Computed values

At the HSE06+D3 level, C30H18 [P21/c] (at 2 GPa) shows a first-shell C bond distance (max.) of 1.454 Å and a change in cell volume of -10.48 %.
Measurements on AlSb (F-43m) find a band gap of 1.63 eV (300 K). At the r²SCAN level, AlSb [Cmcm] (remark: doubtful: it relaxed to a cell whose proportions differ from the given one's by over 8%) shows a computed bandgap energy of 0.00 eV.
Experiment gives SrCuSeF (P4/nmm) an optical gap of 2.8 eV (at an unstated temperature, by optical transmission, on a film). According to HSEsol, SrCuSeF [P4/nmm, no. 129] has a computed bandgap energy of 2.54 eV.
At the LDA level, BiAsSe3 [R3m] shows a volume of 24.3 Å³ per atom.
According to GGA-PBEsol, Ta6Te [C2/c, no. 15] has a computed bandgap energy of 0.00 eV.
According to HSE06+BSE, COS [R3m, no. 160] has a lowest direct exciton binding energy of 4.377 eV and a lowest optically allowed excitonic transition energy of 4.865 eV.
According to LDA, MnZn2 [P4/mmm, no. 123] (remark: not the ground state) has a magnetic moment of 0.87 μB per atom.
According to LDA, PtSbS [P2_13, no. 198] (at a pressure of 2 GPa) has a DOS within ~0.4 eV of E_F of 0.418 states/eV per atom.
According to HSE, La6IrO12 [R-3, no. 148] (+2% (0001) biaxial strain) (remark: doubtful: the run may have ended in a false, metastable or unconverged electronic or spin state) has a magnetic moment of 0.05 μB per atom.
At the GFN1-xTB (tight binding) level, TiSSe [I2_12_12_1, no. 24] (uniaxial [010] strain of +2%) (remark: doubtful: it relaxed to a cell whose proportions differ from the given one's by over 8%) shows a harmonic average of the effective mass of holes over crystal directions of 3.236 m0, a strain energy E_s of 0.357 meV per atom and a uniaxial stress σ (positive in tension) of 0.242 GPa.
At the GGA-PBEsol level, Ag5Cd4 [I4/mmm, no. 139] shows a DOS within ~0.2 eV of E_F of 0.266 states/eV per atom.
At the LDA level, ZrRuSi [P4/nmm] (remark: doubtful: it includes the strain energy of another functional's geometry) shows a formation energy per atom of -0.81 eV atom⁻¹.
According to GGA-PBEsol, Hf7Rh6 [R-3m, no. 166] has a volume of 17.3 Å³ per atom.
According to GGA-PBEsol, cubic SrVO3 (uniaxial [110] strain of +0.5%) has a ρ of 5.562 g/cc, an average nearest-neighbor distance of 2.066 Å, a shortest bond length from O to its first coordination sphere of 1.905 Å, a first-shell O bond distance (max.) of 1.912 Å and an average Poisson strain of -0.132 %.
At the MS1 level, Rb3TaTe4 [I-43m] shows a computed bandgap energy of 1.62 eV.
According to r2SCAN+SOC, NpOs2Si2 [I4/mmm, no. 139] has a magnetic moment of 0.64 μB per atom.
According to HSE12s, Hf5Pt4Au [P4/mmm, no. 123] has a computed bandgap energy of 0.00 eV.
At the HSE06@PBE level, LaCN2Cl [P2_1/m, no. 11] (-1.2% (001) biaxial strain) shows a computed E_g (direct) of 5.627 eV.
According to SevenNet-0 (machine-learned potential), TiWMn [I4mm] (-1% biaxial strain in the (110) plane) (remark: doubtful: it relaxed to a cell whose proportions differ from the given one's by over 8%) has a volume of 14.1 Å³ per atom.
According to GGA-PBEsol, LiFeBr2I2 [C2, no. 5] (under biaxial strain of +1.5% in the (001) plane, other dimensions fixed) has a maximum atom-resolved spin moment of 3.575 μ_B, a strain energy E_s of 0.803 meV per atom and a mean in-plane stress (negative in compression) of 0.242 GPa.
When NaBiS2 (alloy, Fm-3m) is measured, the band gap is 1.4 eV (nanostructure, optical absorption). According to LDA (VWN), NaBiS2 [I4_1/amd, no. 141] has a computed bandgap energy of 0.73 eV.
According to vdW-DF2, Hf2Co6B [Fm-3m, no. 225] has a volume of 12.6 Å³ per atom.
At the GGA-PBEsol level, Ca5CrSe6 [C2/m, no. 12] shows a magnetic moment of 0.33 μB per atom.
According to r2SCAN0, CsGeO6Cl [P312, no. 149] (uniaxial [11-20] strain of -1.6%) has a computed bandgap energy of 5.34 eV.